Formula	Space group	System	Method	Remark	Result	lab value
titanium monosilicide (TiSi)	Cmmm, orthorhombic	(100) slab, film thickness 9.0 Å	r²SCAN+rVV10	-	WF 3.96 eV	-
ordered Ge0.5Si0.5CrTe3	R3, rhombohedral	atomically thin sheet, 4-layer-thick film	PBE+D3(BJ)	-	largest single-site spin moment (m_max) 2.974 μB	-
hafnium germanate (HfGeO4)	C2/m, monoclinic	-	r²SCAN	doubtful	mh* (harmonic average over directions) 2.384 m0	-
Al3In3P5As	P3m1, trigonal	neutral As interstitial (As_i), 36-atom supercell, elemental reference states	SevenNet-l3i5 (machine-learned potential)	-	formation enthalpy 2.12 eV	-
wilkmanite (trinickel tetraselenide)	C2/m, monoclinic	(001) slab, film thickness 15.8 Å	PBEsol	-	⟨dNN⟩ 2.333 Å; distance between the top and bottom atomic planes of the slab 15.08 Å; shortest interatomic distance 2.244 Å	-
SiGeC2	P-4m2	neutral C vacancy (next to 4 Si), 32-atom cell, from the pure elements	r²SCAN	-	formation enthalpy 4.94 eV	-
Au3Rb3Sb2	R-3m, rhombohedral	Pt-for-Au substitution (Pt_Au), 1 of 12 replaced	PBEsol	-	lattice parameter a 6.377 Å; c-axis lattice parameter 21.76 Å; ⟨d⟩ from the doped site to its 2 NNs 2.610 Å; relative variation of the volume per atom -0.086 %	-
ordered InSe0.5S0.5(100)	Pmn2_1, orthorhombic	film thickness 8.1 Å	HSE06@PBE	-	calculated energy gap 1.54 eV	-
IrWO4(001)	P2_1/c, monoclinic	film thickness 5.2 Å	PBEsol	-	WF 5.97 eV	-
orthorhombic OsB2	Pmmn	(100) surface, 4.3 Å film	PBEsol	-	density of states N(E) averaged over approximately EF ± 0.2 eV 0.409 states/eV per atom	-
Sc2YN3	Cmcm, orthorhombic	-	PBE0	-	calculated largest energy gap near the Fermi level 1.702 eV; calculated E_gap (HOMO-LUMO) 1.702 eV	-
palladium ditelluride (PdTe2)	C2/m, monoclinic	-	MACE-MPA-0 (machine-learned potential)	-	V/N 25.4 Å³ per atom	PdTe2 (P-3m1): volume 23.90 Å³/atom (113 K, diffraction)